Within mTASK, Na2NiCl5 in I4mm is found to have a largest spin moment on one atom of 0.937 μB.

Within DD-RSH-CAM, MnC₄N₆ in P4₂/mnm, tetragonal (remark: not the ground state) is found to have a largest spin moment on one atom of 4.654 μB. In the lab, MnC4N6 (Pnnm) shows an ordered moment of 4.61 μB (for Mn, neutron powder diffraction).

MnO in Cm, #8 (pressurized to 2 GPa) was studied in hybrid DFT (HSE06), where its largest spin moment on one atom equals 4.440 μB. Experiment gives MnO (Fm-3m) at ambient pressure an ordered moment of 4.892 μB (for Mn, bulk).

MnNaO<sub>2</sub> in P-1, #2 (keeping the AgMnO<sub>2</sub> lattice) was studied in LDA+U, where its largest spin moment on one atom equals 3.615 μB. In experiments on unstrained MnNaO2 (P-1), the ordered moment is 2.92 μB (for Mn, neutron powder diffraction).

Within DFT (r2SCAN), CaCr2O5 in P21/m (on the lattice of SrCr2O5) is found to have a largest spin moment on one atom of 1.633 μB.

beta-oxygen (O) (pressurized to 0.5 GPa) was studied in r2SCAN+D3(BJ), where its largest spin moment on one atom equals 0.833 μB.

Within hybrid DFT (HSE06), CrPSiO in Pmc2<sub>1</sub>, #26 (↑↑ spin arrangement) is found to have a largest spin moment on one atom of 4.031 μB.

TbOF in Cmme, #67 (keeping the ErOF lattice) was studied in DFT-PBEsol, where its largest spin moment on one atom equals 5.819 μB.

Within mTASK, R-phase FeBiO<sub>3</sub> ((11-20) plane strained biaxially by +1%) is found to have a largest spin moment on one atom of 4.181 μB. In the lab, unstrained FeBiO3 (R3c) shows an ordered moment of 3.75 μB (for Fe).

Within WC, MnTiF6 in Fm-3m (-1.5% biaxial strain in the (111) plane) is found to have a largest spin moment on one atom of 4.417 μB, a magnetocrystalline anisotropy (positive for an easy axis) of 0.000 meV/atom, a magnetocrystalline anisotropy per volume (positive for an easy axis) of 0.003 MJ/m³, an orbital moment of the most magnetic element of 0.003 μB, an energy relative to the unstrained cell of 2.326 meV/atom and a mean in-plane stress, positive in tension of -1.011 GPa.

CuSr<sub>2</sub>P<sub>2</sub>O<sub>8</sub> in C2/m, #12 was studied in DFT-PBEsol, where its largest spin moment on one atom equals 0.603 μB and its median energy of the optical transitions equals 10.06 eV.

Within v2-sregTM, Mo<sub>7</sub>Mn in P4/mmm, #123 (+1.6% biaxial (100) strain at constant perpendicular cell length) (remark: doubtful: the run may have ended in a false, metastable or unconverged electronic or spin state) is found to have a largest spin moment on one atom of 2.553 μB.

Within hybrid DFT (HSE06), CuAl2O4 in Fd-3m (+0.5% uniaxial strain along [111]) (remark: doubtful: the run may have ended in a false, metastable or unconverged electronic or spin state) is found to have a largest spin moment on one atom of 0.703 μB.

CuCr5Se8 in F-43m was studied in M06-SX, where its largest spin moment on one atom equals 3.717 μB.

Within DFT (r2SCAN), FeAg<sub>2</sub>SiS<sub>4</sub> in Pc, #7 (↑↑ spin arrangement) is found to have a largest spin moment on one atom of 3.320 μB.

CsNiIrCl6 in P312 was studied in HLE17, where its largest spin moment on one atom equals 1.484 μB.

Within r2SCAN+D3(BJ), C8H20AsLiO4 in C2/c (remark: doubtful: the result may have an error that comes from the set-up or the analysis) is found to have a largest spin moment on one atom of 1.055 μB.

CoAg<sub>2</sub>SiTe<sub>4</sub> in I-42m, #121 ((001) plane strained biaxially by +1.6%) was studied in mBEEF, where its largest spin moment on one atom equals 2.312 μB.

MoPbF<sub>6</sub> in P312, #149 (under uniaxial strain of +3% in the [0001] direction) was studied in DFT (r2SCAN), where its largest spin moment on one atom equals 1.716 μB, its energy relative to the unstrained cell equals 1.652 meV/atom and its uniaxial stress, positive in tension equals 0.938 GPa.

IrF<sub>4</sub> in Fdd2, #43 (pressurized to 7.5 GPa) was studied in HSE12s, where its largest spin moment on one atom equals 0.771 μB.

Mn<sub>2</sub>O<sub>3</sub> in R-3, #148 was studied in DFT (r2SCAN), where its largest spin moment on one atom equals 4.695 μB. Experiment gives Mn2O3 (Pbca) an ordered moment of 3.5 μB (for Mn, 2 K, neutron powder diffraction).

MoTiNbSe<sub>6</sub> in P3m1, #156 was studied in hybrid DFT (HSE06) (remark: doubtful), where its largest spin moment on one atom equals 0.715 μB.

Within r2SCAN+rVV10, C14H24N2NiO15P4 in C2/c (-1% biaxial strain in the (001) plane) is found to have a largest spin moment on one atom of 1.685 μB.

BiMn<sub>2</sub>Na<sub>3</sub>O<sub>6</sub> in C2/m, #12 (pressurized to 15 GPa) was studied in PBEsol+U, where its largest spin moment on one atom equals 3.604 μB.